Simulation summary

Compound  Symmetry  Case  Theory  Remark  Result  lab value
C54 titanium digermanide(001) surface  -  8.8 Å film  PBEsol  -  density of states within about 0.2 eV of the Fermi level 0.936 states/eV per atom  -
HfW2ZrSi4  Pm  -  PBEsol  -  density of states within about 0.4 eV of the Fermi level 0.497 states/eV per atom  -
WVS2Se2  #187  Va_Se⁰ defect, 24-atom cell  PBE+D3(BJ)  -  spin polarisation near the Fermi level -26.83 %; net spin moment of the cell 2.807 μB; largest spin moment on one atom 0.673 μB  -
Ti3W3Al2C4  P-3m1  neutral Ti vacancy (6-fold site), 48-atom cell, from the pure elements  MACE-MPA-0 (machine-learned potential)  -  formation energy 5.36 eV  -
Bi3AlO6  #146  Pb_Bi defect (site 3 of 3), 1 in 9  PBE  -  lattice constant a 5.799 Å; lattice constant c 15.10 Å; mean distance from the doped site to its 6 nearest neighbours 2.658 Å; change in volume per atom 0.242 %  -
Ge2Si  #139  ultrathin sheet, 1 layer  r2SCAN  -  work function 4.50 eV  -
ThSiO4 (thorium orthosilicate)  -  (110)-oriented slab, about 13 Å thick, with S for the outermost O  HSE06  -  calculated band gap 3.28 eV  -
Mg4SnSi3N8  C2  Ga substituting for Si (site 2 of 2), 1 in 6  MACE-MPA-0+D3(BJ) (machine-learned potential)  -  substitution energy 2.92 eV  -
LaSe (lanthanum monoselenide)  -  (110)-oriented slab, about 8 Å thick  LDA  -  density of states within about 0.2 eV of the Fermi level 0.657 states/eV per atom  -
tetragonal lithium indate(001) surface  -  4.8 Å film  PBE+D3(BJ)  -  ionization potential 5.28 eV  -
SrPbHfTiO6  I-4  -  MS2  doubtful  electron effective mass 0.85 m_e  -
TiWNi4(100) surface  #12  11.7 Å film  WC  doubtful: it includes the strain energy of another functional's geometry  surface energy 3.20 J/m2  -
rocksalt gallium(III) nitride  #225  -  PET-OMat-S (machine-learned potential)  -  volume 9.8 Å³/atom  GaN (P63mc): volume = 11.52 Å³/atom (diffraction)
orthorhombic tungsten semicarbide  -  -  PBEsol  -  density of states within about 0.4 eV of the Fermi level 0.478 states/eV per atom  -
L10 MnGa(110) surface  #123  15.3 Å film  CHGNet 0.3.0 (machine-learned potential)  -  surface energy 0.75 J/m2  -
Bi2Te3 (bismuth(III) telluride)  #166  ultrathin sheet, 2 layers  LDA (VWN)  -  calculated smallest direct gap 0.550 eV  bulk Bi2Te3 (R-3m): smallest direct gap = 0.18 eV
SrBi2O6  #162  -  SevenNet-l3i5 (machine-learned potential)  -  shear modulus (Hill average) 30.97 GPa; Young's modulus (Hill average) 80.58 GPa; elastic constant C11 143.6 GPa; elastic constant C12 72.84 GPa; elastic constant C13 38.67 GPa; elastic constant C33 72.69 GPa  -
tetragonal lanthanum carbide(001) surface  #139  13.1 Å film  LDA  -  work function 4.28 eV  -
CaCO  I4mm  -  MACE-MPA-0 (machine-learned potential)  -  formation energy -0.99 eV/atom  -
CdHgZn3S5(11-20) surface  #160  7.8 Å film  HSE06  -  electron affinity 3.88 eV  -
BiCl3  -  sheet  optB88-vdW  -  electron affinity 4.60 eV  -
TiSnTe4  #10  Vac_Ti⁰ defect, 24-atom cell, from the pure elements  LDA  -  formation energy 3.33 eV  -
Mo4FeCoB4  #83  Ga_B defect, 25% Ga  PBE  -  density of states within about 0.4 eV of the Fermi level 0.697 states/eV per atom; spin polarisation near the Fermi level -12.25 %; net spin moment of the cell 2.149 μB; largest spin moment on one atom 1.909 μB  -
ZnSnBi2(11-20) surface  #160  6.9 Å film  r2SCAN  doubtful: it includes the strain energy of another functional's geometry  surface energy 0.40 J/m2  -
CoNiCu  -  (100)-oriented slab, about 12 Å thick ({0001} on the underlying hexagonal axes), with Ir for the outermost Co  r2SCAN  -  density of states within about 0.2 eV of the Fermi level 0.787 states/eV per atom; spin polarisation near the Fermi level -50.46 %; largest spin moment on one atom 1.927 μB  -
Zn3SeTe2(11-20) surface  #156  4.2 Å film  HSE06@PBE  -  calculated band gap 3.27 eV  -
Hf4PtS8Se2  Cm  -  HSE06@PBE  -  calculated band gap 1.45 eV  -
TiGe(0001) surface  #194  12.7 Å film  r2SCAN  -  density of states at the Fermi level 0.235 states/eV per atom  -
Bi2SeSI2  Pmc21  -  GLLB-SC  -  calculated band gap 2.87 eV  -
Ti2NF2Br  #47  -  PBEsol  -  bulk modulus 117 GPa  -
NiCu  C2/m  (110) surface, 4.7 Å film  PBEsol  -  magnetic moment 0.22 μB/atom  -
Bi2Sb4Se2Te7  #8  ultrathin sheet, 2 layers  PBE+D3(BJ)  doubtful  electron affinity 4.55 eV  -